DFT results

Within PBE, SrMgSn [Pnma, no. 62] is found to have an atomic volume of 30.0 A^3/atom. Experimentally, it has a volume of 29.35 Å³/atom (diffraction).

Within HSE06, Sm₂(O₂)₃ [R3̄c, no. 167] (remark: 4f levels left out) is found to have a calculated direct gap E_g^dir of 5.66 eV.

Ti [Fm3̄m, no. 225] was studied in optB86b-vdW, where its atomic volume equals 16.9 A^3/atom. In experiments on Ti (P63/mmc), the volume is 17.66 Å³/atom (diffraction).

CsNiFeF₆ [Imma, no. 74] was studied in r²SCAN+U, where its enthalpy of formation equals -2.69 eV atom⁻¹.

rocksalt BaS [Fm3̄m, no. 225] was studied in HSEsol, where its net magnetic moment μ equals 0.00 Bohr magnetons per atom.

Fe₃O₄ [C2/m, no. 12] was studied in r²SCAN+U, where its atomic volume equals 10.8 A^3/atom. When Fe3O4 (Fd-3m) is measured, the volume is 10.56 Å³/atom (diffraction).

Within r²SCAN+U, Ba4Fe2O7 [C2/m] is found to have a maximum local magnetic moment of 3.73 μB, a magnetization of 0.00 T and an E(lowest non-FM order) − E(FM) of -206 meV per magnetic atom.

Within PBE, CuCr2S4 [Cm] is found to have a crystal density of 4.30 g/cc, a ΔE vs. competing phases of 222 meV per atom, an atomization energy per atom of 3.85 eV atom⁻¹ and a density of states at the Fermi level of 0.28 per eV per atom.

Rb3K7S5 [C2] was studied in r2SCAN, where its enthalpy of formation equals -1.24 eV atom⁻¹.

BeV₂SiO₈ [P4̄, no. 81] (start: r²SCAN) was studied in G₀W₀@r²SCAN, where its minimum direct gap from r²SCAN-based G₀W₀ equals 6.12 eV and its ΔE_g (direct minus fundamental, G0W0 from r²SCAN) equals 0.00 eV.

BiMnSe₂Br [Pnma, no. 62] was studied in r²SCAN+rVV10, where its net magnetic moment μ equals 0.00 Bohr magnetons per atom.

Within HSE06, tetragonal BiOBr [P4/nmm] is found to have a calculated band gap E_g of 3.03 eV. As measured, it has a band gap of 2.65 eV (powder, diffuse-reflectance absorption edge).